First-principles data

## Rh7 V1 (Fm-3m, No. 225)
DFT-r2SCAN results
remark: without LO-TO splitting
ω_max(Γ): 260 1/cm

## NbOCl2Br (C2/m)
HSE06+D3(BJ) results
remark: without LO-TO splitting
ω_max(Γ): 421 1/cm

## Be1 Se2 Sn1 (P63mc, No. 186)
BEEF-vdW results
remark: without LO-TO splitting
ω_max(Γ): 455 1/cm

## CaPd2P4 (I4/mmm)
DFT-r2SCAN results
remark: without LO-TO splitting
ω_max(Γ): 547 1/cm

## IrNi4 (I4/m)
DFT-r2SCAN results
remark: without LO-TO splitting
ω_max(Γ): 254 1/cm

## Co1 Mn2 Zn1 (P4mm, No. 99), at 10 GPa
DFT-PBEsol results
remark: doubtful; without LO-TO splitting
ω_max(Γ): 290 1/cm

## ordered Ge0.5Si0.5O2 (I41md, No. 109), +1% uniaxial strain along [110]
DFT-PBEsol results
remark: without LO-TO splitting
ω_max(Γ): 873 1/cm

## Au1 B1 Nb1 (P-62m, No. 189)
DFT-PBEsol results
remark: without LO-TO splitting
ω_max(Γ): 477 1/cm

## Cs1 F6 Hg1 In1 (P312, No. 149)
DFT-PBEsol results
remark: without LO-TO splitting
ω_max(Γ): 454 1/cm

## Al1 As2 Ga5 P4 (P3m1, No. 156), +2% uniaxial strain along [11-20], other dimensions held
GFN1-xTB (tight binding) results
remark: without LO-TO splitting
ω_max(Γ): 379 1/cm

## As1 Ga1 In2 P1 Sb1 (Cm, No. 8), +2.25% shear strain between [100] and [010]
SOGGA results
remark: without LO-TO splitting
ω_max(Γ): 341 1/cm

## Cd2ZnSeTe2 (I-4m2), +1.2% shear strain between [001] and [100]
PET-OMat-S+D3(BJ) (machine-learned potential) results
remark: without LO-TO splitting
ω_max(Γ): 188 1/cm

## potassium fluoroselenite (KSeO2F) (P21/m, No. 11)
DFT-PBEsol results
remark: without LO-TO splitting
ω_max(Γ): 880 1/cm

## Al1 F6 Rh1 (R-3, No. 148), -1.5% uniaxial strain along [1-100]
DFT-PBEsol results
remark: without LO-TO splitting
ω_max(Γ): 644 1/cm

## L12 TiIr3 (Pm-3m, No. 221), at 10 GPa
DFT-HSE06 results
remark: without LO-TO splitting
ω_max(Γ): 225 1/cm

## C1 N1 Nb1 Ti1 (P4/mmm, No. 123)
DFT-PBEsol results
remark: without LO-TO splitting
ω_max(Γ): 608 1/cm

## B1 Ga3 P4 (P-4m2, No. 115)
GFN1-xTB (tight binding) results
remark: without LO-TO splitting
ω_max(Γ): 574 1/cm

## hexagonal diamond Sn (P63/mmc), -1.5% biaxial strain in the (0001) plane
GFN1-xTB (tight binding) results
remark: without LO-TO splitting
ω_max(Γ): 228 1/cm
measured: unstrained Sn (beta-Sn, body-centred tetragonal, I41/amd): highest zone-centre phonon = 125.1 cm⁻¹ (300 K, Raman scattering)

## ordered Mo0.375W0.625 (I-4m2, No. 119)
PET-OMAD-S (machine-learned potential) results
remark: without LO-TO splitting
ω_max(Γ): 239 1/cm

## Ir7 Mn1 (Fm-3m, No. 225)
DFT-HSE06 results
remark: not the ground state; doubtful; without LO-TO splitting
ω_max(Γ): 249 1/cm

## double perovskite NaLa2TaO6, +3% uniaxial strain along [100], other dimensions held
DFT-PBEsol results
remark: without LO-TO splitting
ω_max(Γ): 712 1/cm

## Cu1 Ir2 Y2 (Immm, No. 71)
DFT-PBEsol results
remark: without LO-TO splitting
ω_max(Γ): 221 1/cm

## orthorhombic bismuth(III) sulfide, +3.6% shear strain between [010] and [100]
HSE06+D3 results
remark: without LO-TO splitting
ω_max(Γ): 315 1/cm

## Rh9 Ta2 Zr1 (P-3m1, No. 164), +2% uniaxial strain along [11-20], other dimensions held
PET-OMat-S (machine-learned potential) results
remark: without LO-TO splitting
ω_max(Γ): 227 1/cm